Simulation summary

| Formula | Space group | System | experiment | Theory | Remark | Result |
|---|---|---|---|---|---|---|
| Ga2AlSb3 | Cc | - | - | PET-MAD-S 1.6+D3(BJ) (machine-learned potential) | - | energy of formation -0.21 eV/atom |
| PbSi4C5 | R3m | +2.4% biaxial strain in (0001), no Poisson relaxation | - | mBJ | - | calculated band gap 0.87 eV |
| LuNbO2Se2 | P-4m2 | - | - | DFT-LDA | - | volume 18.4 Å³/atom |
| Ba4Y2Co6O13 | Fmmm | - | - | r2SCAN meta-GGA | - | largest spin moment on one atom 2.500 μB |
| Sr3SnO4 | - | two-dimensional crystal | - | SCAN | - | calculated band gap 0.81 eV |
| MgZn5S6 | Pmm2 | - | - | DFT (PBEsol) | - | mean electron mass 0.18 m_e |
| W3Ge2Si4 | Cm | - | - | r2SCAN meta-GGA | - | density of states within about 0.2 eV of the Fermi level 0.088 states/eV per atom |
| zinc-blende gallium mononitride | F-43m | - | GaN (P63mc): bulk modulus 210 GPa (isotropic average of measured elastic constants) | r2SCAN meta-GGA | - | bulk modulus 198 GPa |
| Al4P2AsSb | Cm | - | - | PET-OMAD-S (machine-learned potential) | without LO-TO splitting | top optical phonon 423 cm-1 |
| GeBi2Se2Te2 | - | two-dimensional crystal | - | r2SCAN meta-GGA | - | mean in-plane Young's modulus of the sheet 75.73 N/m |
| GeZrO4 | P-4m2 | - | - | DFT (PBEsol) | - | calculated smallest direct gap 0.929 eV |
| monoclinic disodium carbonate | - | -1% (010) biaxial strain | unstrained Na2CO3 (C2/m): volume 11.39 Å³/atom (110 K, diffraction) | PET-MAD-S 1.6 (machine-learned potential) | - | volume 11.0 Å³/atom |
| ordered Sc0.5In0.5N | P4/mmm | - | - | DFT (PBE) | without LO-TO splitting | top optical phonon 492 cm-1 |
| GeBi2Te4 | I-4m2 | - | GeBi2Te4 (R-3m): optical gap 0.23 eV (298 K) | PW91 | - | calculated band gap 0.00 eV |
| rock-salt lead monoselenide | - | - | bulk modulus 54 GPa (cubic, from elastic constants) | DFT (PBE) | - | bulk modulus 47 GPa |
| InAlO3 | P63/mmc | - | - | DFT (PBE) | - | volume 11.2 Å³/atom |